DFT results

CuTa3S6 (P6322) by r2SCAN+rVV10 => calculated energy gap 0.00 eV
BaAgBi (P-6m2) by r2SCAN => total magnetic moment per atom 0.00 μB/atom
ScHfCu (I4mm) by PBE => modulus of elasticity in shear 40 GPa, Young's modulus E 105 GPa
MnSnP2 (I-42d) by r2SCAN => calculated density 4.17 g cm⁻³, decomposition energy (negative if stable) 63 meV/atom, E_coh per atom 3.58 eV atom⁻¹
ZnReCl6 (Fm-3m) by r2SCAN => cell volume per atom 27.8 A^3/atom
MnScF6 (C2/c) by a test of r2SCAN+U's magnetic order (no splitting calculated) => HSE06-calculated average altermagnetic (AM) splitting of opposite-spin bands 0.000 eV
LiHgReO4 (F-43m) by HSE06 => calculated energy gap 3.48 eV
NdOs2P2 (I4/mmm) by r2SCAN => cell volume per atom 17.2 A^3/atom
KCu3Te2 (C2/m) by r2SCAN+rVV10 => formation energy -0.38 eV atom⁻¹
Rb2O (Pnma) by r2SCAN => cell volume per atom 23.8 A^3/atom; vs measured: Rb2O (Fm-3m): volume 25.52 Å³/atom (diffraction)
LiAuC2 (P-6m2) by r2SCAN => calculated density 5.86 g cm⁻³, decomposition energy (negative if stable) 449 meV/atom, E_coh per atom 4.87 eV atom⁻¹
Li2TiO3 (Cmc21) by HSE06 => calculated energy gap 5.94 eV